Calculated properties

Crystal; Space group; Case; Method; Remark; Result; lab value
SrMgLaIn; -; thin (110)-oriented layer, about 14 Å thick; r2SCAN; -; electronic density of states near the Fermi level (within about 0.2 eV) 0.840 states/eV per atom; -
Y₂Pt₃Cu; P6₃/mmc; -; SevenNet-l3i5 (machine-learned potential); -; bulk modulus B 137 GPa; -
Pt6Ir4AlCo; Amm2; -; r2SCAN; not the ground state; magnetization M 0.45 Bohr magnetons per atom; -
CoAg₃TiAl₃; P2; -; MACE-MPA-0 (machine-learned potential); -; enthalpy of formation -0.03 eV/atom; -
LaAu₂Ag₂; I4/mmm; (100)-oriented surface, 8.0 Å film; HSE06; -; E_vac − EF 3.43 eV; -
Ti₃Pd₅; Ibam; neutral carbon interstitial defect, 32-atom cell, Pd-rich; PET-MAD-S 1.6 (machine-learned potential); -; formation enthalpy 0.43 eV; -
C11b Cr₂Al; -; iridium at the chromium position, 1 in 18; SCAN+rVV10; -; electronic density of states near the Fermi level (within about 0.4 eV) 0.635 states/eV per atom; -
CaAlSiH; P3m1; (11-20) surface, 6.2 Å film; r²SCAN+rVV10; -; ionisation energy 4.39 eV; -
Rh₃Cu₄; I4/mmm; (110)-oriented surface, 5.7 Å film; PBEsol; -; E_vac − EF 5.00 eV; -
In₂Al₃BAs₆; Cm; gallium at the indium position (site 2 of 2), 1 in 6; r2SCAN; -; "unit cell dimension a 13.29 Å; lattice constant b 3.983 Å; unit-cell parameter c 11.38 Å; ⟨d⟩ from the doped site to its 4 NNs 2.453 Å; atomic volume change ΔΩ/Ω0 -1.321 %"; -
1T-tantalum disulphide; P3̄m1; chromium at the tantalum position, 11.1% Cr; PBEsol+DMFT; -; "largest persistent d-electron local moment in the paramagnet 2.579 Bohr magnetons; maximum instantaneous local moment of a d shell 2.947 Bohr magnetons"; -
W₂S₂SeTe; Cm; -; r²SCAN+D3(BJ); -; average volume per atom 20.5 A^3/atom; -
HfTa₂AlC₂; P6₃/mmc; -; PBEsol; -; electronic density of states near the Fermi level (within about 0.4 eV) 0.279 states/eV per atom; -
Co₃PdN; Pm3̄m; -; HSE06; doubtful: the cells may be in different spin or electronic states, so their differences needn't come from the stated change; largest atomic spin magnetic moment 2.002 Bohr magnetons; Co3PdN (Pm-3m): ordered moment 1.2 μB (film, for Co, magnetometry)
strontium dioxide; Cmcm; lanthanum at the strontium position, 1 in 12; HSE06; -; "calculated widest band gap in the vicinity of the Fermi level 3.111 eV; calculated HOMO-LUMO gap 3.111 eV; net spin magnetization integrated over the cell 1 Bohr magnetons; largest atomic spin magnetic moment 0.502 Bohr magnetons"; -
tetragonal triuranium silicide; -; (101)-oriented surface, 9.7 Å film; HSE06; doubtful: it includes the strain energy of another functional's geometry; surface energy γ 1.80 J m⁻²; -
Sc₃RuAg₂; P4/mmm; (110)-oriented surface, 6.9 Å film; HSE06; -; E_vac − EF 3.60 eV; -
Y₂RuNi; P4/mmm; (110)-oriented surface, 4.7 Å film; PBEsol+DMFT; -; "largest persistent d-electron local moment in the paramagnet 0.145 Bohr magnetons; maximum instantaneous local moment of a d shell 1.465 Bohr magnetons; mass enhancement factor 1.164"; -
kyanite (Al₂SiO₅); P1̄; platinum at the aluminum position (site 4 of 4), 1 in 8; optB86b-vdW; -; "net spin magnetization integrated over the cell 1 Bohr magnetons; largest atomic spin magnetic moment 0.613 Bohr magnetons"; -
AuCu₈; -; thin (101)-oriented layer, about 10 Å thick ({311} on the underlying cubic axes), with Mn for the outermost Cu; PBEsol; -; "avg. NN distance rNN 2.496 Å; distance between the outermost atomic planes 8.842 Å; separation between a replacement atom and the closest atom in the rest of the thin film 2.463 Å"; -
ZrGa₂Al₃; C2/c; -; LDA; doubtful: it includes the strain energy of another functional's geometry; enthalpy of formation -0.31 eV/atom; -
Rh₆SnPb; Cmmm; -; r2SCAN; -; average volume per atom 15.4 A^3/atom; -
Sr6Se2Te3S; Cm; -; HSE06; doubtful; average electron effective mass 0.37 m₀; -
6H-zinc monosulfide; P6₃mc; nickel at the zinc position (site 2 of 3), 1 in 18; PBEsol; -; "net spin magnetization integrated over the cell 2 Bohr magnetons; largest atomic spin magnetic moment 1.170 Bohr magnetons"; -
MnFe₃B₄; Pmm2; -; r2SCAN; -; "unit cell dimension a 2.926 Å; lattice constant b 2.935 Å; unit-cell parameter c 7.625 Å"; -
LiZrRhPb; F4̄3m; tin at the lead position, 1 in 8; HSE06; -; "calculated widest band gap in the vicinity of the Fermi level 1.635 eV; calculated HOMO-LUMO gap 1.635 eV"; -
InGaAsSb; P222₁; bismuth at the antimony position, 1 in 8; HSE06; doubtful: it includes the strain energy of another functional's geometry; substitution energy 0.50 eV; -
Rh2P2SeS; P21; -; PET-OMAD-S+D3(BJ) (machine-learned potential); -; "Voigt–Reuss–Hill shear modulus 102.5 GPa; aggregate Young's modulus Y (VRH) 257.0 GPa; maximum zone-centre phonon frequency ω_max of the modelled cell 431.1 cm-1; excess enthalpy over a mechanical mixture of P213 RhPSe and P213 RhPS 13.73 meV atom⁻¹; Poisson's ratio (Voigt–Reuss–Hill average) 0.254; longitudinal wave speed cL in a polycrystal 6.663 km/s"; -
Mg₃PtAu₂; P4/mmm; (101)-oriented surface, 9.1 Å film; BLYP; doubtful: it includes the strain energy of another functional's geometry; surface energy γ 0.94 J m⁻²; -
KBaVF₆; P3m1; neutral vacancy on the fluorine sublattice (site 1 of 2), 27-atom cell; HSE06; -; "calculated HOMO-LUMO gap 0.177 eV; net spin magnetization integrated over the cell 7 Bohr magnetons; largest atomic spin magnetic moment 2.234 Bohr magnetons"; -
MnFe₁₄Ge; Cmmm; neutral vacancy on the iron sublattice (site 6 of 6), 32-atom cell, from the pure elements; r2SCAN; -; formation enthalpy 1.73 eV; -
YZnSbO; P4/nmm; -; WC; -; "calculated widest band gap in the vicinity of the Fermi level 0.280 eV; calculated HOMO-LUMO gap 0.280 eV"; -